First-principles data

Crystal, Space group, System, Functional, Remark, Result, experimental value
Co-Al compound Co₅Al, P-62m, -, r2SCAN, -, density of states within about 0.2 eV of the Fermi level 0.607 states/eV per atom; spin polarisation near the Fermi level -53.98 %; largest spin moment on one atom 1.833 μB, -
V-Mo compound VMo, Pmmn, "(100)-oriented surface, thickness t = 9.2 Å", r²SCAN+SOC, -, density of states within about 0.2 eV of the Fermi level 0.988 states/eV per atom, -
Cu-Ga-Al compound CuGaAl, P4/nmm, "(100)-oriented surface, thickness t = 10.2 Å", r2SCAN, doubtful, density of states within about 0.2 eV of the Fermi level 0.271 states/eV per atom, -
W-Pt-Cu compound WPt₅Cu₄, P4/mmm, -, r2SCAN, -, density of states within about 0.2 eV of the Fermi level 0.685 states/eV per atom, -
praseodymium silver antimonide (PrAgSb₂), P4/nmm, -, r2SCAN, -, density of states within about 0.2 eV of the Fermi level 0.325 states/eV per atom; spin polarisation near the Fermi level 28.03 %; largest spin moment on one atom 2.105 μB, "ordered moment 2.95 μB (for Pr, give or take 0.1, at 1.4 K, by neutron diffraction, on a powder)"
Sc-Mn-Cu compound Sc₅MnCu₄, P4/mmm, "(101)-oriented surface, thickness t = 12.5 Å", HISS, -, density of states within about 0.2 eV of the Fermi level 0.493 states/eV per atom; spin polarisation near the Fermi level -4.99 %; largest spin moment on one atom 3.978 μB, -
barium ruthenium germanide (BaRu₂Ge₂), Fddd, -, HSE06, -, density of states within about 0.2 eV of the Fermi level 0.177 states/eV per atom, -
D019 WIr₃, -, "(10-11)-oriented surface, thickness t = 6.4 Å", HSE06, doubtful, density of states within about 0.2 eV of the Fermi level 0.690 states/eV per atom, -
calcium palladium germanide (Ca₆Pd₂Ge), P-62m, "(10-10)-oriented surface, thickness t = 13.4 Å", HSE06, -, density of states within about 0.2 eV of the Fermi level 0.615 states/eV per atom, -
Ba-Mg-Ag-Ga compound BaMg₂Ag₂Ga₂, R-3m, "(11-20)-oriented surface, thickness t = 11.3 Å", BLYP, doubtful, density of states within about 0.2 eV of the Fermi level 0.572 states/eV per atom, -
La-Zn-Ga compound LaZn₅Ga₂, Immm, -, r²SCAN+D3(BJ)-ATM, -, density of states within about 0.2 eV of the Fermi level 0.271 states/eV per atom, -
Ir-Cu compound Ir₈Cu, I4/mmm, -, HSEsol, -, density of states within about 0.2 eV of the Fermi level 0.790 states/eV per atom, -
Mg-Ag-Zn compound MgAg₃Zn₃, -, "(0001)-cut slab, thickness t ≈ 9 Å (ordered-cell indices), Au substitution at the outermost Ag sites", r2SCAN, -, density of states within about 0.2 eV of the Fermi level 0.343 states/eV per atom, -
nickel hafnium arsenide (NiHfAs₂), -, "(100)-cut slab, thickness t ≈ 10 Å (ordered-cell indices), Bi substitution at the outermost As sites", LDA, -, density of states within about 0.2 eV of the Fermi level 0.656 states/eV per atom, -
NbV2Ga2, -, "(001) film, about 10 Å thick ({110} on the underlying tetragonal axes), with W for the outermost V", LDA, -, density of states within about 0.2 eV of the Fermi level 0.964 states/eV per atom, -
Y-Pd-Sn compound Y₃Pd₂Sn₃, P-62m, "(10-10)-oriented surface, thickness t = 13.1 Å", r2SCAN, doubtful, density of states within about 0.2 eV of the Fermi level 0.586 states/eV per atom, -
nickel gold indium antimonide (Ni₂AuInSb), P3m1, -, r²SCAN+rVV10, -, density of states within about 0.2 eV of the Fermi level 0.380 states/eV per atom, -
HfNiGa, P-62m, "(10-10) surface, 11.8 Å film", PBEsol, -, density of states within about 0.2 eV of the Fermi level 0.582 states/eV per atom, -
lanthanum platinum germanide (LaPt₂Ge), Pnma, "(100)-oriented surface, thickness t = 11.4 Å", HISS, -, density of states within about 0.2 eV of the Fermi level 0.438 states/eV per atom, -
Fe2Pt5Ni3, P4/mmm, "(101) surface, 10.6 Å film", PBEsol, -, density of states within about 0.2 eV of the Fermi level 1.227 states/eV per atom; spin polarisation near the Fermi level -45.21 %; largest spin moment on one atom 3.051 μB, -
PtCu4Ga, P-3m1, "(10-10) surface, 14.4 Å film", r2SCAN, -, density of states within about 0.2 eV of the Fermi level 0.294 states/eV per atom, -
iridium boride (IrB₃), P-6m2, "(11-20)-oriented surface, thickness t = 7.3 Å", SG4, -, density of states within about 0.2 eV of the Fermi level 0.434 states/eV per atom, -
scandium indium nitride (Sc₂InN), P6₃/mmc, "(10-10)-oriented surface, thickness t = 8.4 Å", r2SCAN, -, density of states within about 0.2 eV of the Fermi level 0.769 states/eV per atom, -
InGaAsSb, P4mm, -, r2SCAN, -, density of states within about 0.2 eV of the Fermi level 0.342 states/eV per atom; mean Fermi velocity 8.461 10⁵ m/s, -